Calculated properties

## InBiBr6, neutral Bi-on-In antisite defect (BiIn) in a sheet, +2.4% in-plane biaxial strain, 32-atom supercell, referenced to the pure elements
PBE+D3 results
E_f: 0.5 eV

## TiS3 (P21/m), free-standing 2D crystal, 2L
r2SCAN+D3(BJ) results
average nearest-neighbor distance: 2.242 Å
height difference Δz between the highest and lowest atoms: 14.38 Å
mean layer spacing: 8.718 Å

## YNbO4 (P2/c), (001) surface, 5.3 Å film
PBE0@PBE results
ionisation energy: 8.8 eV

## FeB-type TiSi, neutral Si self-interstitial (Si(i)), supercell of 32 atoms
GGA-PBE results
maximum atomic displacement in the host lattice: 0.310 Å

## AlInN2 (Pmn21)
GGA-PBEsol results
crystal density: 5.536 g/cm^3
average nearest-neighbor distance: 1.948 Å
cell length a: 3.296 Å
b-axis lattice constant: 5.844 Å
c: 5.289 Å
average distance from In to its 4 nearest neighbors: 2.138 Å

## Al2GaIn3N6 (Cm)
GGA-PBEsol results
directionally averaged hole effective mass (harmonic mean): 0.400 m_0

## MoWN2 (P63/mmc)
PET-OMat-S (machine-learned potential) results
atomic volume: 10 Å³ per atom

## NbSe2 (P63/mmc), sheet, 1 layer
DFT-LDA results
N(E) within ~0.2 eV of EF: 0.706 states/eV per atom

## NbW3Se8 (Pmm2), neutral W vacancy (site 3 of 3), 24-atom cell, from the pure elements
rev-vdW-DF2 results
E_f: 3.4 eV

## Fe2PCl (P4mm), free-standing 2D crystal, 2L
r2SCAN+rVV10 results
remark: doubtful
cleavage energy: 0.5 J/m2

## AlNi (P4/mmm), -1% biaxial strain in the (001) plane
GGA-PBE results
N(E) within ~0.4 eV of EF: 0.440 states/eV per atom

## TiZrGe2Si2 (C2), (100) surface plane, 6.6-Å-thick slab
r²SCAN results
average nearest-neighbor distance: 2.592 Å
distance between the top and bottom atomic planes of the slab: 4.617 Å
separation of the closest pair of atoms: 2.517 Å

## B2 YAu (Pm-3m), (110) surface, 12.7 Å film
revPBE results
N(E) within ~0.2 eV of EF: 0.725 states/eV per atom

## Al3GaN4 (P-43m), C replacing N (CN), 1 in every 16 substituted
GGA-PBEsol results
cell length a: 4.422 Å
average of the 4 shortest interatomic distances from the doping site: 1.957 Å
volume change per atom: 1.077 %

## MgCdS2 (P3m1), (11-20) surface, 8.1 Å film
HSE06@PBE results
ionisation energy: 7.0 eV

## L12 MnNi3 (Pm-3m), (111) surface, 4.1 Å film
GGA-PBE results
remark: doubtful
N(E) within ~0.2 eV of EF: 1.115 states/eV per atom

## Si3Ge5 (P-43m)
PET-MAD-S 1.6 (machine-learned potential) results
Hill shear modulus: 44.90 GPa
Young's modulus (Voigt–Reuss–Hill average): 112.3 GPa
ΔE_mix vs. Fd-3m Si and Fd-3m Ge: 5.305 meV/atom
νH: 0.251
Vickers hardness (empirical model): 6.780 GPa
polycrystalline P-wave velocity: 5.626 km s⁻¹

## PtSnS2Se2 (Pm), free-standing 2D crystal, 2L
PBE+D3(BJ) results
remark: doubtful
conduction band minimum below the vacuum level: 5.1 eV

## PdPtGeSi (Pmc21), (010) surface plane, 18.5-Å-thick slab
DFT-LDA results
N(E) within ~0.2 eV of EF: 0.403 states/eV per atom

## SnGe4Si (P3m1), In replacing Sn (InSn), 1 in every 4 substituted
GGA-PBEsol results
cell length a: 4.061 Å
c: 10.13 Å
average of the 4 shortest interatomic distances from the doping site: 2.570 Å
volume change per atom: -0.531 %

## monoclinic KO3Cl, (010) surface plane, 5.6-Å-thick slab
HSE06@PBE results
calculated minimum vertical band gap: 7.054 eV
observed: bulk KO3Cl (P21/m): band gap 8.0 eV (reflection and photoemission yield spectra)

## PdNi2 (C2/c)
PET-OMat-S (machine-learned potential) results
softest optical mode frequency at q = 0 (negative if unstable): 101.4 cm⁻¹

## 3R-WS2 (R3m), free-standing 2D crystal, 1-layer-thick film
HSE06@PBE results
calculated E_gap: 2.4 eV
observed: WS2 (R3m): band gap 2.38 eV (nanostructure, 1 layer, 295 K, scanning tunnelling spectroscopy)

## MnP-type PtGe (Pnma), (100) surface plane, 11.5-Å-thick slab
PET-MAD-S 1.6 (machine-learned potential) results
specific surface energy: 1.3 J/m2